DFT results

DFT (LDA) gives rhombohedral Li2VNbO6 (R-3) a density of 4.420 g/cm³, a mean distance to the nearest neighbour of 1.884 Å, a lattice constant a of 4.968 Å, a lattice constant c of 13.38 Å and a mean distance from the V site to its 6 nearest neighbours of 1.855 Å.
DFT (PBE) gives Nb2Si3C5 (P3m1) a density of 4.558 g/cm³, a mean distance to the nearest neighbour of 1.961 Å, a lattice constant a of 3.200 Å, a lattice constant c of 13.56 Å and a mean distance from the Nb site to its 4 nearest neighbours of 2.074 Å.
DFT (PBEsol) gives hexagonal CaPt5 (P6/mmm) a density of 15.77 g/cm³, a mean distance to the nearest neighbour of 2.731 Å, a lattice constant a of 5.320 Å, a lattice constant c of 4.361 Å and a mean distance from the Pt site to its first shell of neighbours of 2.665 Å. In the lab, it shows a = 5.322, c = 4.368 Å.
DFT (PBEsol) gives hexagonal Fe3C2Ge (P63/mmc) a density of 7.614 g/cm³, a mean distance to the nearest neighbour of 2.010 Å, a lattice constant a of 2.938 Å, a lattice constant c of 15.41 Å and a mean distance from the Fe site to its first shell of neighbours of 1.961 Å.